crystal & space group & case & theory & remark & result & measured \\
\hline
NaCuZrTe$_3$ & Pnma & - & r²SCAN & - & lattice constant a 14.65 Å; length of lattice vector b 4.111 Å; lattice constant c 11.07 Å; ρ 5.582 g/cc; ⟨d$_{NN}$⟩ 2.807 Å; minimum atomic pair distance r$_{min}$ 2.610 Å & a = 14.34, b = 4.06, c = 10.93 Å (single crystal, 113 K, single-crystal X-ray diffraction, on the paper's own axes) \\
TiMnCu$_4$In$_2$ & P4/mmm & - & GGA-PBEsol & - & lattice constant a 4.366 Å; lattice constant c 6.057 Å & - \\
Sn$_3$Ge$_4$SeTe$_6$ & Cm & - & GGA-PBEsol & - & lattice constant a 7.344 Å; length of lattice vector b 4.240 Å; lattice constant c 24.93 Å & - \\
LaYAsSb & R3m & - & r²SCAN & - & lattice constant a 4.374 Å; lattice constant c 21.56 Å; ρ 5.920 g/cc; ⟨d$_{NN}$⟩ 3.042 Å; minimum atomic pair distance r$_{min}$ 2.993 Å & - \\
Ag$_5$Cu$_2$ & I4/mmm & magnesium dopant on a silver site (site 3 of 3), 1-in-25 replacement & r²SCAN & doubtful: the k-mesh, or the interpolation on it, may be too coarse & lattice constant a 2.898 Å; lattice constant c 26.07 Å & - \\
ordered Hg$_{0.75}$Zn$_{0.25}$Se & I$\bar{4}$2m & - & GGA-PBEsol & - & lattice constant a 6.016 Å; lattice constant c 12.02 Å; ρ 7.505 g/cc; ⟨d$_{NN}$⟩ 2.528 Å; average distance between Hg and its 4 nearest neighbours 2.660 Å & - \\
D024 TiPt$_3$ & - & lutetium dopant on a titanium site (site 2 of 2), 1-in-8 replacement & r²SCAN & - & lattice constant a 5.577 Å; lattice constant c 9.066 Å; average distance from the impurity site to the 12 nearest atoms 2.826 Å; change in average atomic volume 1.257 % & - \\
Hf2Zr2SSe7 & P3m1 & - & r2SCAN+D3(BJ) & - & lattice constant a 3.755 Å; lattice constant c 24.60 Å & - \\
ZrPdIn$_2$ & P4/mmm & tin dopant on an indium site, 1-in-16 replacement & r²SCAN & - & lattice constant a 3.221 Å; lattice constant c 7.580 Å; average distance from the impurity site to the 13 nearest atoms 3.073 Å; change in average atomic volume 0.052 % & - \\
TiCoPtCu & Pmmm & cadmium dopant on a copper site, 1-in-8 replacement & GGA-PBEsol & - & lattice constant a 3.515 Å; length of lattice vector b 3.760 Å; lattice constant c 3.918 Å; average distance from the impurity site to the 12 nearest atoms 2.711 Å; change in average atomic volume 1.955 % & - \\
Rh$_3$Sn$_4$ & P$\bar{1}$ & - & GGA-PBEsol & - & lattice constant a 4.085 Å; length of lattice vector b 5.384 Å; lattice constant c 6.649 Å; ρ 9.506 g/cc; ⟨d$_{NN}$⟩ 2.651 Å; average distance between Rh and its 8 nearest neighbours 2.729 Å & - \\
Ba3In3Ga2 & P63/mmc & - & r²SCAN & - & lattice constant a 6.264 Å; lattice constant c 14.90 Å & - \\